DFT results

When orthorhombic MgSiN2 (space group Pna2_1) is calculated with HSE06@PBE, the computed min. direct gap is 5.755 eV. When MgSiN2 (Pna21) is measured, the smallest direct gap is 6.35 eV (film, optical transmittance). When the (100) surface of In3GaTe4 (space group I-42m) (12.3 Å film) is calculated with DFT-PBE (remark: doubtful: the gap is so narrow that the bands may be crossed or inverted), the computed min. direct gap is 0.078 eV. When a (110)-oriented slab of BP (about 10 Å thick, with nitrogen in place of the outermost phosphorus) is calculated with WC, the computed min. direct gap is 0.664 eV. We ran DFT-HSE06 on the (100) surface of SrZrO3 (space group Pnma) (5.9 Å film) and found that its computed min. direct gap is 4.596 eV. When a 2D slab of ordered W0.5Mo0.5Te2 (space group C2/m) (1-layer slab) is calculated with HSE06@PBE, the computed min. direct gap is 1.618 eV. When a ZnCd2SSe2(100) slab (space group I-4m2) (film 8.4 angstroms in thickness) is calculated with DFT-r2SCAN, the computed min. direct gap is 1.938 eV. We ran HSE06@PBE on a CuPt-ordered Ga0.5Al0.5As(11-20) slab (space group R3m) (film 10.2 angstroms in thickness) and found that its computed min. direct gap is 1.657 eV. We ran HSE06@PBE on a MgC2(001) slab (space group I4/mmm) (film 11.3 angstroms in thickness) and found that its computed min. direct gap is 3.921 eV. We ran HSEsol on an ordered GeS0.5Se0.5(010) slab (space group Cm) (film 5.8 angstroms in thickness) and found that its computed min. direct gap is 1.151 eV. When bulk GeS0.5Se0.5 (alloy, Pnma) is measured, the smallest direct gap is 1.38 eV (polarised absorption and photoreflectance). When a 2D slab of Tl2O (space group R-3m) (3L) is calculated with HSE03, the computed min. direct gap is 1.126 eV. When an α-As2Te3(100) slab (film 20.9 angstroms in thickness) is calculated with DFT-PBE, the computed min. direct gap is 0.659 eV. Measurements on bulk As2Te3 (monoclinic, C2/m) find a band gap of 1.0 eV (0 K). When Hf2N2O (space group I4/mmm) is calculated with DFT-r2SCAN, the computed min. direct gap is 2.706 eV. When SnSSe (space group C2/m) is calculated with HSE06@PBE, the computed min. direct gap is 1.683 eV. When NbLiO3 (space group C2/c) is calculated with DFT (LDA), the computed min. direct gap is 3.573 eV. Experimentally, NbLiO3 (R3c) has a smallest direct gap of 4.0 eV (single crystal, 298 K, direct transition). We ran PBE0@PBE on a (0001)-oriented slab of SiO2 (about 7 Å thick, with selenium in place of the outermost oxygen) and found that its computed min. direct gap is 4.257 eV. We ran HSE06@PBE on a 2D slab of BiSb3S3Te3 (space group Cm) (1-layer slab) and found that its computed min. direct gap is 1.432 eV. We ran PBE+D3 on AlIn2Sb3 (space group I-4m2) and found that its computed min. direct gap is 0.255 eV. We ran PBE+D3(BJ) on a 2D slab of As2Se3 (space group C2/m) (1-layer slab) and found that its computed min. direct gap is 0.913 eV. Experimentally, bulk As2Se3 (phase not stated) has a smallest direct gap of 2.0 eV (single crystal, 300 K, optical absorption). When an ordered Sc0.6In0.4N(100) slab (space group C2/m) (film 18.6 angstroms in thickness) is calculated with rev-vdW-DF2, the computed min. direct gap is 0.183 eV. We ran HSE06@PBE on a (110) film of Si2N2O (about 14 Å thick, with Sb for the outermost N) and found that its computed min. direct gap is 2.503 eV. We ran DFT (LDA) on a 2D slab of ordered Sn0.5Ge0.5Se (space group Pmc2_1) (2L) and found that its computed min. direct gap is 0.894 eV. We ran HSE06@PBE on the (100) surface of CdHgS2 (space group Pca21) (3.6 Å film) and found that its computed min. direct gap is 2.267 eV. When ordered Ga0.4Al0.6P0.4As0.6 (space group Imm2) is calculated with DFT-PBE, the computed min. direct gap is 1.373 eV. When a 2D slab of Bi3SbTe6 (space group Pm) (1-layer slab) is calculated with HSE06@PBE, the computed min. direct gap is 1.567 eV. When an α-Li2O(111) slab (film 16.0 angstroms in thickness) is calculated with HSE06@PBE, the computed min. direct gap is 4.319 eV. When ScInN2 (space group R-3m) is calculated with B3LYP, the computed min. direct gap is 2.801 eV. When the (001) surface of GeSiO4 (space group P21) (14.1 Å film) is calculated with HSE06@PBE, the computed min. direct gap is 4.848 eV. When an Ag2GeS3(010) slab (space group Cmc2_1) (film 10.6 angstroms in thickness) is calculated with HSE06@PBE, the computed min. direct gap is 2.002 eV. As measured, bulk Ag2GeS3 (Cmc21) has a smallest direct gap of 2.13 eV (powder, UV-vis diffuse reflectance). We ran DFT-PBEsol on HfBaS3 (space group P3m1) and found that its computed min. direct gap is 1.629 eV. When alpha-SnSe (space group Pnma) is calculated with GLLB-SC, the computed min. direct gap is 1.213 eV. As measured, SnSe (Pnma) has a smallest direct gap of 1.3 eV. When an ordered In0.5Ga0.5S0.5Te0.5(100) slab (space group Pmn2_1) (film 8.2 angstroms in thickness) is calculated with DFT-PBE, the computed min. direct gap is 0.763 eV. We ran HSE06+D3(BJ) on cubic ZnS and found that its computed min. direct gap is 3.483 eV. Experiment gives it a band gap of 3.66 eV (zincblende, 300 K).